[r2SCAN meta-GGA] Ba2AgP (space group R-3m): cell volume per atom = 38.6 Å³/atom
[MS2] V2AgCu (space group P4mm) (remark: doubtful: it includes the strain energy of another functional's geometry): E_f = 0.19 eV atom⁻¹
[r2SCAN meta-GGA] AlB₇N₈ (space group P3m1, #156): cell volume per atom = 6.4 Å³/atom
[TASK] Hg₆S₃Se₂Te (space group P3m1, #156): calculated electronic band gap = 0.00 eV
[GGA-PBEsol] Nb4Pd (space group C2/m): bulk modulus B_0 = 190 GPa
[SevenNet-l3i5 (machine-learned potential)] Cd₂Hg₃Te₅ (space group R3m, #160), (0001) plane strained biaxially by -3% (remark: without LO-TO splitting): highest optical phonon frequency at Γ = 143 cm-1
[vdW-DF-cx] RbCuS (space group P6₃/mmc, #194): E_f = -0.85 eV atom⁻¹
[r2SCAN meta-GGA] TaPd₂ (space group Cmcm, #63), +1.6% biaxial (001) strain at constant perpendicular cell length: N(E) within ~0.2 eV of E_F = 0.461 states/eV per atom
[r2SCAN meta-GGA] Sc₂HfO₅ (space group Cmcm, #63) (remark: doubtful): electron effective mass = 3.14 m0
[DFT-LDA] CdMgTe₂ (space group P4/mmm, #123) (remark: without LO-TO splitting): highest optical phonon frequency at Γ = 165 cm-1
[r2SCAN meta-GGA] ZrNbZn (space group I4mm, #107) (remark: doubtful): N(E) within ~0.2 eV of E_F = 0.960 states/eV per atom, Fermi-surface average of v_F = 2.992 10⁵ m/s
[GGA-PBEsol] CaMgTl₂BrCl₅ (space group P1, #1), 3 GPa: distance from Ca to its farthest first-shell neighbor = 2.796 Å, ΔV/V_0 = -7.468 %
[r2SCAN meta-GGA] TaW₄ (space group P1̄, #2): unit-cell edge length a = 2.769 Å, lattice parameter b = 4.507 Å, cell length c = 6.945 Å, density ρ = 18.74 g/cc, average distance from each atom to its closest neighbor = 2.738 Å, average bond length from Ta to its 8 closest atoms = 2.773 Å
[GGA-PBEsol] Ca₂MgTeS₂ (space group C2/c, #15): average high-frequency dielectric constant = 6.054, n_∞ (orientational average) = 2.461
[r2SCAN meta-GGA] Rb₂KPdCl₂F₄ (space group I4/m, #87): E_f = -2.12 eV atom⁻¹
[GAM] PbSnSTe (space group P2/m) (remark: doubtful): harmonic mean of the directional hole effective masses = 0.096 m0
[GGA-PBEsol] SrPdAg₄ (space group P6̄m2, #187): bulk modulus B_0 = 88 GPa
[AM05] WC-type VN: cell volume per atom = 8.3 Å³/atom [expt.: VN (Fm-3m): volume 8.82 Å³/atom (293 K, diffraction)]
[HSE06 hybrid DFT] spinel ZnGa₂O₄: calculated electronic band gap = 4.41 eV
[GFN1-xTB (tight binding)] Ga₄PAs₂Sb (space group P4̄2m, #111): bulk modulus B_0 = 60 GPa
[CHGNet 0.3.0 (machine-learned potential)] PtAu₂ (space group C2/m, #12), +1.2% uniaxial strain parallel to [100] (remark: without LO-TO splitting): highest optical phonon frequency at Γ = 112 cm-1
[HSE06+D3] Mg₂Al₂S₂Se₃ (space group P3̄m1, #164): unit-cell edge length a = 3.803 Å, cell length c = 15.79 Å, density ρ = 3.389 g/cc, average distance from each atom to its closest neighbor = 2.371 Å
[HSE06 hybrid DFT] InCl (space group Cmcm, #63): calculated electronic band gap = 1.73 eV
[PET-MAD-S 1.6 (machine-learned potential)] Mg₂CdZnTe₄ (space group Pmm2, #25): v_t (polycrystal) = 1.779 km/s, Debye characteristic temperature from elastic data = 185.8 K